DFT results

* In2AlP2As [I-4m2], +1.6% biaxial strain in the (001) plane, other dimensions held: GGA-PBEsol strain-induced change in total energy 5.763 meV/atom, ⟨σ∥⟩ (tension positive) 2.308 GPa
* Hg4SSeTe2 [No. 121], uniaxial [110] strain of -2.4%: PBEsol0+SOC strain-induced change in total energy 3.011 meV/atom, axial stress under uniaxial loading (tensile positive) -1.285 GPa
* Al3IrHf3Si2 [No. 189]: rVV10 formation enthalpy -0.63 eV/atom
* Mg2BeHgZn2TeS5 [P1]: PET-OMAD-S (machine-learned potential) volume per atom 21.5 Å³ per atom
* MgNi2As2 [Fmmm]: r²SCAN volume per atom 15.4 Å³ per atom
* MoNi3Al2 [P4/mmm]: HSE c33 249.2 GPa, c44 143.1 GPa, Poisson's ratio (Hill) 0.306, polycrystalline longitudinal elastic wave velocity vl 6.520 km s⁻¹, polycrystalline transverse sound velocity 3.448 km s⁻¹, Debye temperature derived from elastic moduli 501.0 K
* CdMnTe2 [Pmm2]: HISS (remark: not the ground state) directionally averaged hole effective mass (harmonic mean) 0.257 m_0, highest spin moment of any atom 4.732 Bohr magnetons
* Ga2AuAgSe4 [No. 10]: GGA-PBEsol directionally averaged hole effective mass (harmonic mean) 0.603 m_0, GH 4.58 GPa, E_VRH 11.70 GPa, frequency of the highest optical mode at Γ in the computed cell 280.0 cm⁻¹, formation energy referenced to the P42/m phases of AuGaSe2 and AgGaSe2 0.967 meV/atom, Poisson's ratio (Hill) 0.276
* SnTiZn2O6 [No. 146]: GGA-PBEsol static dielectric constant 20.8
* InBiO3 [No. 33]: GGA-PBEsol volume per atom 14.0 Å³ per atom [measured: volume 13.99 Å³/atom (diffraction)]
* SbN9 [R-3], at 8 GPa: G0W0+BSE n(589 nm) with excitonic effects 2.360
* TiLa2SrO6 [No. 12]: r²SCAN0 theoretical Eg 5.77 eV
* Cd3Mg2Se5 [No. 166], under +3.6% shear between [1-100] and [11-20]: r²SCAN softest optical mode frequency at q = 0 (negative if unstable) 38.14 cm⁻¹
* SnSr2 [No. 225], pressure: 8 GPa: r²SCANh theoretical Eg 0.79 eV
* Sn2HfSe6 [No. 12]: r²SCAN (remark: doubtful: it includes the strain energy of another functional's geometry) formation enthalpy -0.77 eV/atom
* Sc6AlGaSi4 [C2/m], -1.6% biaxial strain in the (001) plane: GGA-PBEsol DOS near EF (about ±0.4 eV) 0.540 states/eV per atom, strain-induced change in total energy 7.846 meV/atom, ⟨σ∥⟩ (tension positive) -4.488 GPa